B1 La1 Rh2 Ru1 in P4/mmm by revTPSS -> volume per atom 15.2 Å³ per atom
2H-MoTe2 in P63/mmc, at 3 GPa by rev-vdW-DF2 -> volume per atom 24.0 Å³ per atom [measured: MoTe2 (P63/mmc) at ambient pressure: volume 24.96 Å³/atom (diffraction)]
B4 Co2 La1 Ru2 Y1 in C222 by SevenNet-l3i5 (machine-learned potential) -> volume per atom 13.8 Å³ per atom
Mg2 N4 Si1 Sn1 in I-42m, -1.5% uniaxial strain along [100] by r2SCAN+D3(BJ) -> volume per atom 11.9 Å³ per atom
Ir3 Li3 Si2 Sn1 Ti3 in Imm2 by r²SCAN -> volume per atom 13.9 Å³ per atom
Cd3 S3 Se1 Zn1 in P3m1, at 1 GPa by GGA-PBEsol -> volume per atom 23.7 Å³ per atom
Ge2 In1 Sb1 in I-42d by SevenNet-l3i5 (machine-learned potential) -> volume per atom 29.5 Å³ per atom
Au1 P1 Sr2 in R3m by PET-OMAD-S (machine-learned potential) -> volume per atom 30.3 Å³ per atom
Ag3Zn in P63/mmc by optPBE-vdW -> volume per atom 17.3 Å³ per atom
Al1 Mg2 Na1 S4 in I-42m by PET-MAD-S 1.6 (machine-learned potential) -> volume per atom 22.8 Å³ per atom
rock-salt MgSe in Fm-3m by r²SCAN -> volume per atom 20.4 Å³ per atom
C1 Ge1 Si1 in P3m1, -3% uniaxial strain along [0001] by GFN1-xTB (tight binding) -> volume per atom 15.2 Å³ per atom
CuPt-ordered Ga2PAs by r²SCAN -> volume per atom 21.5 Å³ per atom
Ga2 S1 Te1 in P63mc, +1.6% biaxial strain in the (0001) plane by MACE-MPA-0+D3(BJ) (machine-learned potential) -> volume per atom 26.4 Å³ per atom
As1 Ga6 N2 P3 in P3m1 by GGA-PBEsol -> volume per atom 17.5 Å³ per atom
BaZnO2 in Cmcm by SevenNet-l3i5+D3(BJ) (machine-learned potential) -> volume per atom 15.8 Å³ per atom [measured: BaZnO2 (P3121): volume 17.00 Å³/atom (diffraction)]